First-principles data

Cd5SSe4 (I-4), (100) surface, 9.5 Å film by HISS → computed band gap 2.0 eV
ZrPdSi (P-62m), (10-10) surface, 5.7 Å film by PBEsol → computed band gap 0.0 eV
Fr2TaOCl5 (I4mm, No. 107) by HISS → computed band gap 4.9 eV
Be4Sn4P6BiSb (P1, No. 1) by LDA → computed band gap 0.2 eV
Rh3Sn (Pm-3m, No. 221) by HSE06 → computed band gap 0.0 eV
Y3PSb2 (I4/mmm, No. 139) by r2SCAN+rVV10+SOC → computed band gap 0.0 eV
TiMnO4 (I-4m2, No. 119) by vdW-DF-C09 → computed band gap 0.2 eV
W2Cr(001) surface (Cmcm, No. 63), 4.3 Å film by LDA → computed band gap 0.0 eV
YCo2Si2(100) surface (I4/mmm, No. 139), 11.5 Å film by HISS → computed band gap 0.0 eV
HfNbSn(100) surface (I4/mmm, No. 139), 8.0 Å film by HSE06 → computed band gap 0.0 eV
FePt3Cu2 (Cmmm, No. 65) by WC → computed band gap 0.0 eV
Ba2MgAu6Al, (11-20) film, about 10 Å thick (on the ordered crystal's own axes), with Ag for the outermost Au by HSE06 → computed band gap 0.0 eV
RuIn3(100) surface (P42/mnm, No. 136), 17.5 Å film by PBEsol → computed band gap 0.0 eV
Ba2GaSnAs (P21/m, No. 11) by HSE12 → computed band gap 0.4 eV
La4PtPd3 (Pmm2) by HSE06 → computed band gap 0.0 eV
Mn2Ga2Ge(10-10) surface (P-3m1, No. 164), 3.5 Å film by HSE06 → computed band gap 0.0 eV
LaRh2Zn5(010) surface (Immm, No. 71), 7.5 Å film by r2SCAN → computed band gap 0.0 eV
Pt2S3Se (P2/m), sheet, 1 layer by rVV10 → computed band gap 1.5 eV
HfPdSi (Pnma, No. 62) by HSE12 → computed band gap 0.0 eV
Ru2Nb2C3 (P-1, No. 2) by HSEsol → computed band gap 0.0 eV
Rh (metallic rhodium) (R-3m, No. 166), (0001) facet, 19.6 Å film by WC → computed band gap 0.0 eV; vs measured: bulk Rh (Fm-3m): band gap = 0 eV (a metal, no gap)
BaCaMo2O8 (I-4, No. 82) by TASK → computed band gap 4.7 eV
PbSnTe2 (R-3m) by HSE06 → computed band gap 0.7 eV
Sc3RhNi2(110) surface (P4/mmm, No. 123), 8.9 Å film by HSE06 → computed band gap 0.0 eV